We ran LDA (VWN) on Pd4SnPbGe2 (Cc) and found that its average DOS within approximately ±0.4 eV of the Fermi level is 0.294 states/eV per atom.
When PdNiBi2 (P-3m1) is calculated with PBE, the V/N is 22 Å³/atom.
When a (11-20)-oriented surface of In2Ga2P3As (R3m) (d_slab = 6.1 Å) is calculated with HSE06, the ionisation energy is 5.6 eV.
We ran HSE06@PBE on an atomically thin sheet of MoSTe (Cm) (1-layer-thick film) and found that its computed E_gap is 1.6 eV.
We ran r2SCAN on LuScPt2Bi2 (R3m) and found that its average DOS within approximately ±0.4 eV of the Fermi level is 0.065 states/eV per atom.
When the (110) surface of AlN (Fm-3m) (7.2 Å film) is calculated with PBE+D3(BJ), the E_vac − E_CBM is 3.7 eV. In experiments on AlN (P63mc), the electron affinity is 1.9 eV.
When SrCdSbF (P4/nmm) is calculated with RPBE, the elastic constant C33 is 48.25 GPa and the elastic constant C44 is 15.57 GPa.
We ran PBE+D3(BJ) on a sheet of GaSe (P-6m2) (1 layer) and found that its computed smallest direct gap is 2.163 eV. Measurements on bulk GaSe (2H epsilon layered hexagonal, P-6m2) find a smallest direct gap of 2.02 eV (300 K, optical absorption).
We ran r2SCAN on P substituting for S in Ni2SeS (P3m1) (1 in 9) (remark: doubtful: it includes the strain energy of another functional's geometry) and found that its energy of substitution is 0.0 eV.
When a (10-10)-oriented surface of LiAg (R-3m) (d_slab = 5.9 Å) is calculated with PBE, the γ_surf is 0.7 J/m².
When an atomically thin sheet of FePTe3 is calculated with HSE06, the computed E_gap is 1.2 eV.
We ran revTPSS on Ag2Ga2SeS3 (C2) and found that its computed E_gap is 1.0 eV.